First-principles data

[r²SCAN] Mg2HfZr7Zn2 (space group I4mm), +3% uniaxial strain along [001] (remark: without LO-TO splitting): highest Γ-point phonon frequency = 225 cm^-1
[MACE-MPA-0 (machine-learned potential)] Ti2CoAl3 (space group P4/mmm), on the lattice of Mn2CoAl3 (remark: without LO-TO splitting): highest Γ-point phonon frequency = 468 cm^-1
[PBEsol] Ga3P2As (space group I-4m2), -1% biaxial strain in the (001) plane (remark: without LO-TO splitting): highest Γ-point phonon frequency = 369 cm^-1
[r²SCAN] YPt2Al3 (space group P6/mmm) (remark: without LO-TO splitting): highest Γ-point phonon frequency = 467 cm^-1
[PBEsol] Rb2SrMgSb2 (space group P-4m2) (remark: without LO-TO splitting): highest Γ-point phonon frequency = 188 cm^-1
[PET-OMat-S (machine-learned potential)] zinc-blende manganese mononitride (space group F-43m) (remark: without LO-TO splitting): highest Γ-point phonon frequency = 551 cm^-1
[PBEsol] RuAl2 (space group Pnma) (remark: without LO-TO splitting): highest Γ-point phonon frequency = 428 cm^-1
[PBEsol] orthorhombic barium titanium oxide (remark: without LO-TO splitting): highest Γ-point phonon frequency = 518 cm^-1; vs experiment: highest zone-centre phonon 532 cm⁻¹ (Raman scattering)
[r²SCAN] Ca2MgRu2 (space group Immm) (remark: without LO-TO splitting): highest Γ-point phonon frequency = 321 cm^-1
[HSE06] SrMo2Si2C (space group P4/mmm), +2.4% shear strain between [100] and [001] (remark: without LO-TO splitting): highest Γ-point phonon frequency = 547 cm^-1
[PBEsol] barium calcium tantalate (Ba3CaTa2O9) (space group P-3m1), +3% shear strain between [1-100] and [11-20] (remark: without LO-TO splitting): highest Γ-point phonon frequency = 824 cm^-1
[PBEsol] AlBN2 (space group Pmn21), -0.5% biaxial strain in the (001) plane (remark: without LO-TO splitting): highest Γ-point phonon frequency = 1007 cm^-1